With LDA, we obtain for Mo2Sn3Sb (Fmm2) a formation enthalpy of -0.01 eV atom⁻¹. Calculations on PbSe2 (lead diselenide) (I4/mcm, #140) with GFN1-xTB (tight binding) (remark: without LO-TO splitting) yield a highest optical phonon frequency at Γ of 300 cm-1. Calculations on KNaPb2Br6 (R3) (+2.4% uniaxial strain along [1-100]) with r²SCAN yield a ΔE vs. the undeformed cell of 0.791 meV atom⁻¹ and a uniaxial tensile stress (negative in compression) of 0.298 GPa. With HSE06, we obtain for 4H-ZnS (P63mc) (at 2.5 GPa) a theoretical VBM–CBM gap of 3.43 eV. Experimentally, ZnS (4H, P63mc) at ambient pressure has a band gap of 3.85 eV. Calculations on InY3S (Pm-3m, #221) with MS-PBEl yield an average volume per atom of 27.6 Å3/atom. Calculations on WNbSeTe3 (P3m1, #156) with optB88-vdW yield a theoretical VBM–CBM gap of 0.00 eV. With GAM, we obtain for PtGeTe (P2_13, #198) an average volume per atom of 22.4 Å3/atom. Calculations on In5GaP6 (P-4m2) with PET-MAD-S 1.6 (machine-learned potential) yield a lowest zone-center optical phonon frequency (negative if imaginary) of 48.69 cm-1, an average lattice thermal conductivity at 300 K of 36.29 W/(m·K), a phonon thermal conductivity perpendicular to the c-axis at 300 K of 39.49 W/(m·K), a c-axis component of the lattice thermal conductivity tensor at 300 K of 29.89 W/(m·K) and a directionally averaged lattice thermal conductivity at 300 K without isotope scattering of 36.72 W/(m·K). Calculations on CdNi2Ba (R-3m, #166) with MACE-MPA-0 (machine-learned potential) yield an average volume per atom of 23.7 Å3/atom. With LDA, we obtain for MgSbSeSI (C2/m, #12) a theoretical VBM–CBM gap of 1.29 eV. Calculations on SnO2 (tin dioxide) (P6_322, #182) with PBEsol yield a formation enthalpy of -1.29 eV atom⁻¹. In experiments on SnO2 (tetragonal, P42/mnm), the formation enthalpy is -577.6 kJ/mol (298.15 K). Calculations on MoN2 (molybdenum dinitride) (P6_3/mmc, #194) (+2.4% uniaxial strain along [1-100]) with optB86b-vdW yield an average volume per atom of 9.6 Å3/atom. With SCAN+rVV10, we obtain for In2Pt (Fm-3m, #225) (+0.75% uniaxial strain along [110]) an average volume per atom of 21.2 Å3/atom. When unstrained In2Pt (Fm-3m) is measured, the volume is 21.37 Å³/atom (diffraction). With HSE06, we obtain for Cs2PdCl4 (P4/mmm) a theoretical Eg^dir of 3.423 eV. With PBEsol, we obtain for Mg2SrAs2 (P-3m1, #164) (+4.5% uniaxial strain along [0001]) a ΔE vs. the undeformed cell of 11.89 meV atom⁻¹ and a uniaxial tensile stress (negative in compression) of 3.466 GPa. With r²SCAN, we obtain for AgPtSc2 (P4/mmm, #123) an average volume per atom of 18.7 Å3/atom.